crystal	symmetry	case	theory	average volume per atom [Å³ per atom]	expt.
V-Au compound VAu3	Pm-3m, #221	parallel spin alignment	LDA	16.3	-
AuNaCaGeS4	C2, #5	under biaxial strain of -3% in the (010) plane	HSE06	23.0	-
CoSb2-type iridium dinitride	-	under biaxial strain of -2.25% in the (100) plane	r2SCAN	8.9	-
C12H10CuN12	P-1, #2	under biaxial strain of -1.5% in the (001) plane	PET-OMat-S+D3(BJ) (machine-learned potential)	10.6	unstrained C12H10CuN12 (P-1): volume 10.92 Å³/atom (293 K, diffraction)
PdCo2RhO6	R3	R3 order with 75% unlike pairs	PBEsol	9.5	-
cadmium tin sulfide CdSnS	P3m1, #156	under biaxial strain of -1.2% in the (0001) plane	r2SCAN	23.6	-
C6H9BF3NO	P21/c	-	vdW-DF-C09	8.4	volume 9.22 Å³/atom (98 K, diffraction)
A15 AuNb3	-	under biaxial strain of +3% in the (111) plane	r2SCAN	18.1	unstrained AuNb3 (Pm-3n): volume 17.56 Å³/atom (diffraction)
Au-Ag-Sn-Bi compound Au3Ag6Sn2Bi	P3m1, #156	-	PBEsol	19.1	-
ordered W0.5Mo0.5Se0.75Te1.25	P3m1, #156	under biaxial strain of -3% in the (0001) plane	rev-vdW-DF2	22.4	-
Pt3VSe6Te2	P3m1, #156	-	rev-vdW-DF2	21.8	-
Rb2TeBr2Cl2I2	C2/m, #12	-	PBEsol	35.7	-
yttrium cobalt aluminum silicide Y3CoAl3Si2	P-62m, #189	-	rVV10	19.0	-
Nb-Pt compound Nb7Pt	R-3m, #166	-	PBEsol	17.1	-
Ag9Au	Pmmm	-	r2SCAN	17.3	-
niobium(IV) fluoride	I4/mmm, #139	under biaxial strain of +2% in the (001) plane	LDA	12.2	-